Calculated properties

At the rev-vdW-DF2 level, CaPdGa (P2<sub>1</sub>/c) shows a density of states N(E) averaged over approximately E<sub>F</sub> ± 0.4 eV of 0.421 states/eV per atom.
At the HSEsol level, Co<sub>6</sub>NiTa<sub>2</sub>V<sub>2</sub> (P3m1) (under biaxial strain of -1.5% in the (0001) plane) shows a density of states N(E) averaged over approximately E<sub>F</sub> ± 0.4 eV of 0.396 states/eV per atom.
At the HSE06 level, VSiC<sub>2</sub> (P3m1) (under uniaxial strain of -0.5% in the [11-20] direction) shows a density of states N(E) averaged over approximately E<sub>F</sub> ± 0.4 eV of 0.213 states/eV per atom.
According to r2SCAN, Zr3Ge4 (Cmcm) has a density of states N(E) averaged over approximately E<sub>F</sub> ± 0.4 eV of 0.394 states/eV per atom.
At the PBEsol level, Ru<sub>5</sub>Co<sub>2</sub>Ni<sub>5</sub> (C2/m) shows a density of states N(E) averaged over approximately E<sub>F</sub> ± 0.4 eV of 1.345 states/eV per atom, a spin polarization ratio near the Fermi energy of -0.65 % and a largest atomic spin magnetic moment of 0.828 μ_B.
According to rMGGAC, Sr<sub>8</sub>Ir<sub>4</sub>CoPd<sub>3</sub> (R3m) has a density of states N(E) averaged over approximately E<sub>F</sub> ± 0.4 eV of 0.562 states/eV per atom, a spin polarization ratio near the Fermi energy of -11.44 % and a largest atomic spin magnetic moment of 1.916 μ_B.
According to HSE06, Sr3ZrTiRuO9 (Amm2) has a density of states N(E) averaged over approximately E<sub>F</sub> ± 0.4 eV of 0.054 states/eV per atom, a spin polarization ratio near the Fermi energy of -100 % and a largest atomic spin magnetic moment of 1.288 μ_B.
At the HSE12 level, K<sub>2</sub>AgYb<sub>3</sub>S<sub>6</sub> (C2/m) (remark: doubtful: a missing or small moment may come from starting with too little spin, or none) shows a density of states N(E) averaged over approximately E<sub>F</sub> ± 0.4 eV of 0.486 states/eV per atom.
According to HISS, Sr2CoO3Cl (P4/nmm) (spins ferromagnetic) has a density of states N(E) averaged over approximately E<sub>F</sub> ± 0.4 eV of 0.137 states/eV per atom, a spin polarization ratio near the Fermi energy of 52.49 % and a largest atomic spin magnetic moment of 1.870 μ_B. Experiment gives Sr2CoO3Cl (P4/nmm) an ordered moment of 2.82 μB (for Co, 3 K, neutron powder diffraction).
At the r2SCAN level, Fe<sub>3</sub>Ir<sub>2</sub>PdNi<sub>6</sub> (Pmm2) shows a density of states N(E) averaged over approximately E<sub>F</sub> ± 0.4 eV of 0.689 states/eV per atom, a spin polarization ratio near the Fermi energy of -28.85 % and a largest atomic spin magnetic moment of 3.212 μ_B.
According to MGGAC, CaCu<sub>2</sub>O<sub>3</sub> (Pmmn) (under biaxial strain of +1% in the (001) plane) has a density of states N(E) averaged over approximately E<sub>F</sub> ± 0.4 eV of 0.287 states/eV per atom.
According to r²SCAN+rVV10, Al<sub>3</sub>B<sub>3</sub>N<sub>4</sub>As<sub>2</sub> (P3m1) (under biaxial strain of -0.5% in the (0001) plane) has a density of states N(E) averaged over approximately E<sub>F</sub> ± 0.4 eV of 0.093 states/eV per atom, a strain energy per atom of 0.730 meV/atom and an average in-plane normal stress (+ tensile, − compressive) of -1.858 GPa.
According to SG4, Ge5C (Fmmm) has a density of states N(E) averaged over approximately E<sub>F</sub> ± 0.4 eV of 0.173 states/eV per atom.
At the r2SCAN level, ZrNbSe3Te (Pm) (-1.5% biaxial strain in the (001) plane) shows a density of states N(E) averaged over approximately E<sub>F</sub> ± 0.4 eV of 0.469 states/eV per atom.
According to PBEsol, Ba<sub>2</sub>Cr<sub>4</sub>As<sub>4</sub>N (Pmmm) (non-spin-polarized) has a density of states N(E) averaged over approximately E<sub>F</sub> ± 0.4 eV of 1.016 states/eV per atom and an energy relative to the FM-initialized state of 140.8 meV per Cr atom.
According to SCAN, Al<sub>3</sub>Se<sub>3</sub>S (R-3m) has a density of states N(E) averaged over approximately E<sub>F</sub> ± 0.4 eV of 0.250 states/eV per atom.
At the HSE06 level, Sr<sub>4</sub>Au<sub>6</sub>AlGa (Fmm2) shows a density of states N(E) averaged over approximately E<sub>F</sub> ± 0.4 eV of 0.462 states/eV per atom.
According to PBEsol, RhIn2 (I4/mcm) has a density of states N(E) averaged over approximately E<sub>F</sub> ± 0.4 eV of 0.494 states/eV per atom, a shear modulus (VRH average) of 40.54 GPa, an aggregate Young's modulus Y (VRH) of 106.5 GPa, a C11 of 136.4 GPa, a C12 of 98.35 GPa and a C13 of 57.79 GPa.
According to optPBE-vdW, Nb<sub>3</sub>GeO<sub>6</sub> (P6<sub>3</sub>22) (under biaxial strain of +1.6% in the (0001) plane) has a density of states N(E) averaged over approximately E<sub>F</sub> ± 0.4 eV of 0.459 states/eV per atom, a strain energy per atom of 8.264 meV/atom and an average in-plane normal stress (+ tensile, − compressive) of 6.312 GPa.
At the HSE06 level, Si3C2Sn (P3m1) (at 12 GPa) shows a density of states N(E) averaged over approximately E<sub>F</sub> ± 0.4 eV of 0.095 states/eV per atom.
According to r2SCAN, Fe4SiGe3 (Cm) (spins ferromagnetic) has a density of states N(E) averaged over approximately E<sub>F</sub> ± 0.4 eV of 0.536 states/eV per atom, a spin polarization ratio near the Fermi energy of -34.08 % and a largest atomic spin magnetic moment of 2.152 μ_B.
According to PBEsol, Zn7S3SeTe3 (R3m) has a density of states N(E) averaged over approximately E<sub>F</sub> ± 0.4 eV of 0.233 states/eV per atom.
According to HSE12s+SOC, Sc<sub>6</sub>Bi<sub>2</sub>SbTe<sub>3</sub> (C2/m) (under biaxial strain of -4.5% in the (001) plane) has a density of states N(E) averaged over approximately E<sub>F</sub> ± 0.4 eV of 0.431 states/eV per atom.
At the LDA level, SrRu<sub>2</sub>GeAs (Fmm2) (I4mm ordering) shows a density of states N(E) averaged over approximately E<sub>F</sub> ± 0.4 eV of 0.489 states/eV per atom.